Computed values

FeZnPb2O6 (R3), on the lattice of FeZnSn2O6 / HSE06 hybrid DFT / largest spin moment on one atom: 4.082 μB
V3WSi2C6 (P3m1), P3m1 order with 0% unlike pairs / DFT (PBEsol) / volume: 11.2 Å³ per atom
Cu2InBTe4 (I-4) / TASK (remark: doubtful) / mean electron effective mass: 0.41 electron masses
orthorhombic ordered Hf₀.₅Ti₀.₅GeO₄ (#44) / HSE06 hybrid DFT / volume: 10.3 Å³ per atom
cubic In₂Lu₆N (#225), at the lattice parameters of Sc₆In₂N / DFT (PBEsol) / bulk modulus: 120 GPa
USbBi (P4/nmm), +2.4% biaxial strain in the (100) plane / DFT (PBEsol) / calculated band gap: 0.00 eV
rhombohedral BaHfO₆P₂ (#166), at the lattice parameters of BaB₂HfO₆ / r2SCAN meta-GGA / Poisson's ratio (Hill average): 0.344 / longitudinal speed of sound in a polycrystal: 5.403 km/s / transverse speed of sound in a polycrystal: 2.636 km/s / elastic Debye temperature: 375.6 K
InGaAsSb (P4/mmm), at 0.5 GPa / DFT (PBEsol) / density of states within about 0.2 eV of the Fermi level: 0.544 states/eV per atom / mean Fermi velocity: 8.354 10⁵ m/s
monoclinic Co₂TaV (#11) / DFT-LDA / density of states within about 0.2 eV of the Fermi level: 0.737 states/eV per atom
cubic AgScZn₂ (#225) / DFT-LDA / volume: 15.2 Å³ per atom
orthorhombic Co₃Fe₃Pt₂ (#69), -1.5% equibiaxial strain in (010) / EAM (force field) / volume: 11.8 Å³ per atom
monoclinic AlGaNi₃Zn₂ (#12), -2.4% equibiaxial strain in (010) / r2SCAN meta-GGA / density of states within about 0.2 eV of the Fermi level: 0.456 states/eV per atom / energy relative to the unstrained cell: 14.30 meV/atom / mean in-plane stress, positive in tension: -7.576 GPa
InAl5N6 (P3m1), -3% biaxial strain in the (0001) plane / DFT (PBEsol) / hole mass (harmonic mean over directions): 0.740 m_e / energy relative to the unstrained cell: 27.14 meV/atom / mean in-plane stress, positive in tension: -13.38 GPa
tetragonal Au₄MgP₂ (#136) / DFT (PBEsol) / lattice constant a: 7.871 Å / lattice constant c: 4.054 Å / density: 11.56 g/cm³ / mean distance to the nearest neighbour: 2.411 Å
trigonal O₂SYb₂ (#164), at 6 GPa / DFT (PBEsol) (remark: 4f levels left out) / calculated band gap: 3.05 eV
cubic MgO₄Ti₂, [111] axis strained uniaxially by +1.2% / PBEsol+DMFT / largest lasting moment of a d shell in the paramagnet: 0.533 μB / largest instantaneous moment of a d shell: 1.391 μB / mass enhancement of the quasiparticles: 1.769
HfS2, sheet / CHGNet 0.3.0 (machine-learned potential) / lowest optical phonon at the zone centre (negative if imaginary): 146.4 cm⁻¹
tetragonal As₃Be₄Cs (#123) / DFT-LDA / mean electron effective mass: 0.34 electron masses
Ga8Se5S3 (P3m1), -1% biaxial strain in the (0001) plane / r²SCAN+D3(BJ) / volume: 23.0 Å³ per atom
rock salt InN (#225), -1.6% equibiaxial strain in (001) / DFT (PBEsol) (remark: without LO-TO splitting) / highest zone-center phonon frequency: 333 cm⁻¹ [experiment: InN (F-43m): highest zone-centre phonon 457 cm⁻¹ (film, Raman scattering)]
monoclinic C₈H₈BrNSe₂ (#4) / rVV10 (remark: doubtful) / hole mass (harmonic mean over directions): 4.263 m_e
CoAl4Ni2Cu (P4mm) / r2SCAN meta-GGA (remark: without LO-TO splitting) / highest zone-center phonon frequency: 398 cm⁻¹
tetragonal MoNb₂NiTi₂ (#99), -3% equibiaxial strain in (110) / SevenNet-l3i5 (machine-learned potential) / volume: 15.7 Å³ per atom
Eu4Sb2O (I4/mmm), +2.4% biaxial strain in the (001) plane / SevenNet-l3i5 (machine-learned potential) / energy relative to the unstrained cell: 8.283 meV/atom / mean in-plane stress, positive in tension: 1.848 GPa